At the LDA level, Mg2Ga2S2Se3 (P-3m1, #164) (remark: without LO-TO splitting) shows a highest optical phonon frequency at Γ of 455 cm⁻¹.

At the LDA level, Bi2Te3-type In2Te3 shows a volume per atom of 29.3 Å³/atom. Experimentally, In2Te3 (F-43m) has a volume of 35.18 Å³/atom (diffraction).

At the PBEsol level, HfNiPtPd (Pmmm, #47) shows a calculated energy band gap of 0.00 eV.

At the PBEsol level, Ga3AlN3As (Pm, #6) ((001)-plane biaxial strain: +2.4%) shows a mean density of states in a window of roughly ±0.2 eV centred on EF of 0.053 states/eV per atom, a total energy per atom referenced to zero strain of 12.40 meV/atom and a mean in-plane stress σ∥ (positive = tensile) of 6.010 GPa.

At the HSE06 level, Cs2KNb3O9 (P3m1, #156) (remark: doubtful: it includes the strain energy of another functional's geometry) shows a mixing energy relative to KNbO3 and CsNbO3 in the R3m structure of 19.33 meV/atom.

According to r2SCAN+D4, C4BiSbO6 (Cm, #8) has an electron band mass of 1.44 m_0.

According to LDA, GaSc3AlN5 (P1, #1) (remark: doubtful) has a mh* (harmonic average over directions) of 3.325 m_0.

According to r2SCAN+rVV10, Li4CaSb2 (R-3m, #166) has a volume per atom of 21.6 Å³/atom.

At the PBEsol level, 3C-GeC shows a ΔE relative to R3m of -0.09 meV/atom.

At the r2SCAN level, MgPb3S2Se2 (R3m, #160) shows a mh* (harmonic average over directions) of 0.197 m_0.

According to r2SCAN, Zn2Sc3InO8 (R-3m, #166) (constrained to the Zn2Al3InO8 lattice) has a mean distance to the closest neighbouring atom of 1.922 angstrom and an average Sc-site bond length (6 nearest neighbors) of 2.018 angstrom.

At the HSE06 level, MgK2ZnH2F4 (I4/mmm, #139) shows a calculated energy band gap of 6.45 eV.

According to r2SCAN, Na2V2Br5Cl (Amm2, #38) (remark: not the ground state; without LO-TO splitting) has a highest optical phonon frequency at Γ of 295 cm⁻¹.

At the r2SCAN level, Ba3Sc4O9 (R-3, #148) shows a lowest q = 0 optical phonon frequency ν_opt (minus sign if imaginary) of 60.87 cm⁻¹.

According to PBEsol, SrZnC2O6 (R-3, #148) ((10-10)-plane biaxial strain: +1.5%, cell clamped out of plane) has a lowest q = 0 optical phonon frequency ν_opt (minus sign if imaginary) of 90.35 cm⁻¹, an average ε∞ of 3.027 and a polarization-averaged long-wavelength refractive index of 1.740.

According to r2SCAN, Cr3Co6In2Ga (Immm) has a net spin moment of 0.83 Bohr magnetons per atom.